Calculated properties

YbRu2Ge2 (I4/mmm), neutral Ge-on-Ru antisite, 25-atom cell by r2SCAN meta-GGA -> mean outward relaxation of the nearest neighbours around the defect 0.200 Å, largest displacement magnitude among host-lattice atoms 0.204 Å
Hf4VC5, (001) film, about 11 Å thick ({100} on the underlying cubic axes), with Si for the outermost C by mBEEF -> theoretical band gap E_g 0.00 eV
L12 Co3Ti, Ta incorporated on the Ti sublattice, 1 in 8 by DFT (PBEsol) -> substitution energy 0.06 eV
(010) Ba2O2S2Si surface (P2_1/m), 15.1 Å film by HSE06 hybrid DFT -> average nearest-neighbor distance ⟨d_NN⟩ 2.057 Å, film thickness t from the outermost nuclear positions 13.96 Å, shortest interatomic distance 1.615 Å
Sc2Cu2Hf2AsS7 (P21/m), middle pair by r2SCAN meta-GGA -> shortest As–As distance 5.089 Å
(110) Hf2MoPtSi2 surface (Pmn2_1), 9.7 Å film by BEEF-vdW (remark: doubtful: it includes the strain energy of another functional's geometry) -> surface energy γ 2.29 J/m2
hexagonal B2Hf, Fe incorporated on the Hf sublattice, 1 in 8 by DFT (PBEsol) (remark: doubtful) -> substitution energy 4.03 eV
IrMn2PtSn2 (P-4m2) by TM (remark: doubtful) -> net magnetic moment μ 1.19 μB/atom; vs experiment: MnPt0.5Ir0.5Sn (alloy, cubic half-Heusler, F-43m): saturation moment per atom = 0.9267 μB (5 K, SQUID-VSM isothermal magnetisation)
Pt2Sn3 (P6_3/mmc), vanadium incorporated on the Sn sublattice (6-fold site), 16.7% V by r2SCAN meta-GGA -> density of states N(E) averaged over approximately E_F ± 0.4 eV 0.489 states/eV per atom, electron spin polarization in an energy window around E_F 13.11 %, total magnetic moment per cell 2.13 μB, maximum local spin moment 2.371 μB
AuCu3-type NpPd3, Zn incorporated on the Pd sublattice, 1 in 24 by r2SCAN meta-GGA -> density of states N(E) averaged over approximately E_F ± 0.4 eV 0.739 states/eV per atom, total magnetic moment per cell 0.000 μB, maximum local spin moment 3.710 μB
As4Ga3In4Sb3 (Cm), neutral As self-interstitial, 42-atom cell, from the pure elements by HSE06 hybrid DFT (remark: doubtful: it includes the strain energy of another functional's geometry) -> ΔE_f 2.96 eV
Cu2S4SiZn (Pmn2_1), Pb incorporated on the Cu sublattice, 1 in 8 by r2SCAN meta-GGA -> total magnetic moment per cell 1 μB, maximum local spin moment 0.180 μB
AgCl6Cs2Pb (Fm-3m) by DFT (PBEsol) -> bulk elastic modulus 32 GPa
(010) BeCdHgTe3 surface (Cm), 6.5 Å film by GLLB-SC -> theoretical band gap E_g 2.37 eV
BaNb4O6 (P4/mmm) by DFT (PBEsol) -> volume per atom 12.9 Å^3/atom
RbSbS2 (P-1) by vdW-DF-cx -> theoretical E_g^dir 1.953 eV